{"formula": "C4H12F4O2S2Pb2", "sg": "P-1", "case": "at 4.5 GPa", "xc": "rVV10", "average volume per atom [Å³ per atom]": 10}
{"formula": "Sc4RhNi2Zn", "sg": "R-3m", "xc": "SevenNet-0 (machine-learned potential)", "VRH shear modulus G [GPa]": 17.52, "VRH-averaged elastic modulus E [GPa]": 49.51, "elastic stiffness c11 [GPa]": 121.1, "elastic stiffness c12 [GPa]": 86.91, "elastic stiffness c13 [GPa]": 80.64, "elastic stiffness c33 [GPa]": 117.2}
{"formula": "MnCo2Ga3", "sg": "P4/mmm", "xc": "DFT-PBEsol", "remark": "doubtful", "index of refraction n for 589 nm light": 2.626, "extinction coefficient k at 589 nm": 2.765}
{"formula": "BN", "sg": "P42/mnm", "xc": "DFT-r2SCAN", "average volume per atom [Å³ per atom]": 6, "measured": "BN (F-43m): volume 5.91 Å³/atom (diffraction)"}
{"formula": "Ti2CuAl", "sg": "P21/m", "case": "+2.4% uniaxial strain along [100]", "xc": "vdW-DF", "density of states within about 0.2 eV of the Fermi energy [states/eV per atom]": 0.780}
{"formula": "D022 VAl3", "sg": "I4/mmm", "case": "+1.2% shear strain between [100] and [001]", "xc": "DFT-r2SCAN", "density of states within about 0.2 eV of the Fermi energy [states/eV per atom]": 0.214, "avg. Fermi velocity vF [10⁵ m/s]": 2.032, "energy relative to the unstrained structure [meV atom⁻¹]": 0.749, "shear stress [GPa]": 1.395}
{"formula": "InAl5Sb6", "sg": "Pm", "case": "+0.5% biaxial strain in the (001) plane", "xc": "DFT-PBEsol", "remark": "doubtful: the result may have an error that comes from the set-up or the analysis", "me* [m0]": 0.15}
{"formula": "ReCo3", "sg": "P63/mmc", "xc": "DFT-r2SCAN", "remark": "doubtful", "elastic stiffness c33 [GPa]": 585.4, "elastic stiffness c44 [GPa]": 130.3, "Hill-averaged Poisson ratio": 0.283, "longitudinal wave velocity of the polycrystalline aggregate [km/s]": 5.938, "isotropic aggregate VS [km/s]": 3.265, "Debye characteristic temperature from elastic data [K]": 484.2}
{"formula": "Hf6C3N", "sg": "C2", "xc": "DFT-r2SCAN", "average distance from the Hf site to its 4 nearest neighbors [angstrom]": 2.277}
{"formula": "Ge2C3", "sg": "Imma", "xc": "r2SCAN+D3(BJ)", "unit-cell edge length a [angstrom]": 2.566, "lattice constant b [angstrom]": 21.15, "lattice parameter c [angstrom]": 4.515, "D_calc [g cm⁻³]": 4.914, "mean nearest-neighbour (NN) spacing [angstrom]": 1.730}
{"formula": "WMoCo8Al2", "sg": "P3m1", "xc": "PET-OMat-S (machine-learned potential)", "formation energy per atom [eV/atom]": -0.1}
{"formula": "HfZrCo2Ni2Zn2", "sg": "P-4m2", "xc": "SevenNet-l3i5 (machine-learned potential)", "formation energy per atom [eV/atom]": -0.4}
{"formula": "Nb7Cu", "sg": "I4/mmm", "case": "+5.4% shear strain between [001] and [100]", "xc": "DFT-r2SCAN", "density of states within about 0.2 eV of the Fermi energy [states/eV per atom]": 1.002, "energy relative to the unstrained structure [meV atom⁻¹]": 6.531, "shear stress [GPa]": 2.132}
{"formula": "RbKBa2Sb2", "sg": "P-6m2", "xc": "SevenNet-l3i5 (machine-learned potential)", "formation energy per atom [eV/atom]": -0.8}
{"formula": "Zr4TiIn5", "sg": "P4/mmm", "xc": "SevenNet-0 (machine-learned potential)", "lowest zone-center optical phonon frequency (negative if imaginary) [1/cm]": 36.46}
{"formula": "Sc2GaF9", "sg": "P-3m1", "case": "-2.4% uniaxial strain along [0001]", "xc": "DFT-HSE06", "unit-cell edge length a [angstrom]": 5.644, "lattice parameter c [angstrom]": 6.694, "D_calc [g cm⁻³]": 2.974, "mean nearest-neighbour (NN) spacing [angstrom]": 1.941, "shortest center-to-vertex distance in the Sc coordination polyhedron [angstrom]": 2.008, "largest Sc–ligand distance in the first coordination shell [angstrom]": 2.023}
{"formula": "In4AlAsSb4", "sg": "R3m", "case": "-0.5% biaxial strain in the (0001) plane", "xc": "DFT-PBEsol", "average volume per atom [Å³ per atom]": 32}
{"formula": "YFeCd5", "sg": "P4/mmm", "xc": "DFT-PBEsol", "remark": "not the ground state", "incompressibility [GPa]": 68}
{"formula": "InAlPAs", "sg": "P3m1", "xc": "SCAN", "calculated minimum direct band gap [eV]": 1.235}
{"formula": "FeIr2Ge", "sg": "Fm-3m", "xc": "DFT-PBEsol", "formation energy per atom [eV/atom]": 0.0}
{"formula": "Hf2FeSi", "sg": "I-4m2", "xc": "DFT-r2SCAN", "density of states within about 0.2 eV of the Fermi energy [states/eV per atom]": 0.733}
{"formula": "anti-CdI2-type Ti2O", "sg": "P-3m1", "case": "+1% uniaxial strain along [0001]", "xc": "DFT-PBEsol", "average volume per atom [Å³ per atom]": 12}
{"formula": "Tl2S", "sg": "P-3m1", "case": "on the lattice of Tl2Se", "xc": "DFT-PBEsol", "incompressibility [GPa]": 16}
{"formula": "TiSn3O8", "sg": "Immm", "xc": "DFT-PBEsol", "hole effective mass (harmonic mean over directions) [m0]": 1.537}
{"formula": "Ca5S4Se", "sg": "C2/m", "xc": "PET-OMat-S (machine-learned potential)", "remark": "without LO-TO splitting", "top zone-centre optical mode [1/cm]": 265}
{"formula": "C4H12CuN2O4", "sg": "P21/c", "case": "at 1 GPa", "xc": "PBEsol+D3(BJ)", "hole effective mass (harmonic mean over directions) [m0]": 4.924, "maximum spin magnetic moment on a single atom [μB]": 0.555}
{"formula": "SnPb7Se4Te4", "sg": "Pm", "xc": "r2SCAN+rVV10", "remark": "doubtful", "hole effective mass (harmonic mean over directions) [m0]": 0.108}
{"formula": "Cd3HgSe4", "sg": "Amm2", "xc": "DFT-PBEsol", "average volume per atom [Å³ per atom]": 28}
{"formula": "W8Pt", "sg": "I4/mmm", "xc": "LAK", "density of states within about 0.2 eV of the Fermi energy [states/eV per atom]": 0.685}
{"formula": "CrFe5In2", "sg": "I4/mmm", "xc": "DFT-PBEsol", "incompressibility [GPa]": 134}
{"formula": "Ba3Y4O9", "sg": "R3", "case": "-2% biaxial strain in the (10-10) plane", "xc": "DFT-HSE06", "calculated energy band gap [eV]": 5.0, "measured": "unstrained Ba3Y4O9 (R3): band gap 5.59 eV (powder, diffuse reflectance)"}
{"formula": "KAuF4", "sg": "P4/mmm", "xc": "SevenNet-0 (machine-learned potential)", "formation energy per atom [eV/atom]": -1.5}